crystal & symmetry & system & method & remark & result & measured \\
\hline
tantalum nitride (TaN) & P6$_{3}$/mmc, #194 & - & DFT (PBEsol) & - & cell volume per atom 10.6 A^3/atom & volume 9.89 Å³/atom (diffraction) \\
LiCrS2 & C2/m & Pb substituting for Cr, 1 in 8 & revPBE & doubtful: the moment doesn't fit the electron count, so bands are partly filled on this k-mesh & total magnetization of the cell 2.889 Bohr magnetons; largest single-site spin moment (m$_{max}$) 2.889 Bohr magnetons & - \\
MgZnSSe & P3m1 & (11-20) surface, 8.1 Å film & PBEsol+D3(BJ) & - & CBM depth below vacuum 3.68 eV & - \\
zirconium silicide (Zr$_{3}$Si$_{2}$) & P4/mbm, #127 & (100)-oriented surface, 3.6 Å film & DFT-LDA & - & workfunction 3.87 eV & - \\
CoMoS$_{2}$Se$_{2}$ & Cm, #8 & 2D form, 2 layers & rev-vdW-DF2 & - & electronic DOS in a window of about ±0.2 eV centered on the Fermi energy 0.751 states/eV per atom & - \\
Al5P3Sb2 & Cm & - & r2SCAN meta-GGA & - & ρ 3.300 g/cm3; average nearest-neighbor distance 2.431 Å; cell length a 13.44 Å; b lattice parameter 4.066 Å; lattice parameter c 9.976 Å; interaxial angle β in the conventional cell 119.5 degrees & - \\
intermetallic RuFe$_{2}$Ni & P4/mmm, #123 & (110)-oriented surface, 8.4 Å film & DFT (PBEsol) & doubtful: the cells may differ in a second way, such as a distortion that only some of them made, so their differences needn't come from the stated change & electronic DOS in a window of about ±0.2 eV centered on the Fermi energy 1.338 states/eV per atom; spin polarisation near the Fermi level -8.82 %; largest single-site spin moment (m$_{max}$) 2.676 Bohr magnetons & - \\
intermetallic RuCoAl$_{2}$ & P4/mmm, #123 & (110)-oriented surface, 10.3 Å film & MACE-MPA-0 (machine-learned potential) & - & γ$_{surf}$ 2.14 J/m² & - \\
PbSnSTe & R3m & (11-20) surface, 8.6 Å film & HSE06 hybrid DFT & - & VBM depth below vacuum 4.77 eV & - \\
zirconium titanium nitride (ZrTi$_{3}$N$_{4}$) & C2/m, #12 & - & r2SCAN+rVV10 & - & electronic DOS in a window of about ±0.4 eV centered on the Fermi energy 0.388 states/eV per atom & - \\
tantalum titanium silicide (TaTi$_{3}$Si$_{4}$) & Pmmm, #47 & neutral $\mathrm{V_{Si}}$ defect (site 1 of 2), 32-atom cell, from the pure elements & MACE-MPA-0 (machine-learned potential) & - & E$_{f}$ 1.65 eV & - \\
B$_{4}$N$_{3}$As & P3m1, #156 & - & DFT (PBEsol) & - & cell length a 2.701 Å; lattice parameter c 9.439 Å & - \\
rock-salt MgS & Fm-3m & (001) surface, 7.8 Å film & DFT (PBE) & - & VBM depth below vacuum 5.56 eV & - \\
Nb$_{2}$Cr$_{2}$CN & P4mm, #99 & (110)-oriented surface, 4.3 Å film & DFT (PBE) & doubtful & workfunction 3.70 eV & - \\
B2 AuMg & - & (110)-oriented surface, 18.4 Å film & PBE+D3(BJ) & - & calculated band gap 0.00 eV & - \\
rutile-type SiO$_{2}$ & - & (001)-oriented surface, 4.0 Å film & DFT (PBEsol) & - & average nearest-neighbor distance 1.661 Å; height difference between the highest and lowest nuclei in the film 2.948 Å; minimum nearest-neighbour distance 1.636 Å & - \\